Simulation summary

β-stannous sulfide in Cmcm, no. 63 (+2% (010) biaxial strain) was studied in GW (G0W0 from r²SCAN), where its calculated VBM–CBM gap equals 1.25 eV. Experimentally, unstrained SnS (Pnma) has a band gap of 1.1 eV. Within r²SCAN+D3(BJ), MgZnPt3Si in R3m, no. 160 is found to have a calculated VBM–CBM gap of 0.00 eV. Co4Pt3 in Imm2 was studied in DFT-PBEsol, where its calculated VBM–CBM gap equals 0.00 eV. Ba2Zn7Ga in P-4m2, no. 115 was studied in optPBE-vdW, where its calculated VBM–CBM gap equals 0.00 eV. Within hybrid DFT (HSE06), GdNaS2 in R-3m, no. 166 is found to have a calculated VBM–CBM gap of 2.88 eV. As measured, GdNaS2 (R-3m) has a band gap of 3.76 eV (doped, band edge in photoluminescence excitation). Within DD-RSH-CAM, C2H2N4O12 in P21/c (-2.4% biaxial strain in the (010) plane) is found to have a calculated VBM–CBM gap of 9.28 eV. Mn5Ni in P-62m, no. 189 was studied in OFR2, where its calculated VBM–CBM gap equals 0.00 eV. Within mBEEF, AuAg4Zn4 in I4/mmm, no. 139 is found to have a calculated VBM–CBM gap of 0.00 eV. Within DFT-PBEsol, MgCd2Se3 in P3m1, no. 156 (keeping the MgCd2S3 lattice) is found to have a calculated VBM–CBM gap of 1.25 eV. Within TM, K2PbCl4 in C2/m (+1.6% biaxial strain in the (001) plane) is found to have a calculated VBM–CBM gap of 3.35 eV. Within TASK, USb2 in P4/nmm (remark: not the ground state) is found to have a calculated VBM–CBM gap of 0.00 eV. In experiments on it, the band gap is 0 eV (a metal, no gap). Within DFT-PBEsol, TiCrP in P-62m, no. 189 is found to have a calculated VBM–CBM gap of 0.00 eV.